[PET-OMat-S (machine-learned potential)] Hf2N2S (P63/mmc), under biaxial strain of -4.5% in the (0001) plane (remark: without LO-TO splitting): maximum zone-center phonon frequency (no LO-TO splitting) = 698 1/cm
[HSE06@PBE] Na2TaNbO6 (R3): calculated bandgap energy = 4.51 eV
[DFT-PBE] Na6ZnGa2 (C2/m), on the lattice of Na6ZnSn2: density of states N(E) averaged over approximately EF ± 0.2 eV = 0.545 states/eV per atom
[PBE+D4] Zn3S2Se (C222): calculated bandgap energy = 0.99 eV
[DFT-PBE] tetragonal Tl2Ba2CuO6, under biaxial strain of +2.25% in the (100) plane: net spin moment = 0.01 μB/atom
[PET-OMAD-S (machine-learned potential)] cubic WO3 (remark: without LO-TO splitting): maximum zone-center phonon frequency (no LO-TO splitting) = 582 1/cm
[DFT (r2SCAN)] BaNiS2 (P4/nmm), uniaxial strain ∥ [001]: +2%: volume per atom = 22.1 A^3/atom; vs experiment: unstrained BaNiS2 (P4/nmm): volume = 21.82 Å³/atom (diffraction)
[DFT-PBE] orthorhombic PtSi (Pnma): volume per atom = 15.4 A^3/atom; vs experiment: volume = 14.95 Å³/atom (diffraction)
[DFT (r2SCAN)] BaCuBi (P63/mmc), pressurized to 1 GPa: a-axis length = 4.693 Å, unit cell dimension c = 9.497 Å, mass per unit volume = 7.514 g/cm³, mean NN distance = 3.007 Å, Cu-site bond length averaged over the 3 nearest neighbours = 2.710 Å; vs experiment: BaCuBi (P63/mmc) at ambient pressure: a = 4.726, c = 9.438 Å (diffraction)
[DFT-PBE] GeSiO4 (I-4): volume per atom = 15.7 A^3/atom
[DFT-PBEsol] Ge5Si9 (R3m), under biaxial strain of -3% in the (0001) plane: volume per atom = 19.9 A^3/atom
[DFT (LDA)] alpha-Ta5Si3 (I4/mcm), +1.6% biaxial strain in the (001) plane: density of states N(E) averaged over approximately EF ± 0.4 eV = 0.388 states/eV per atom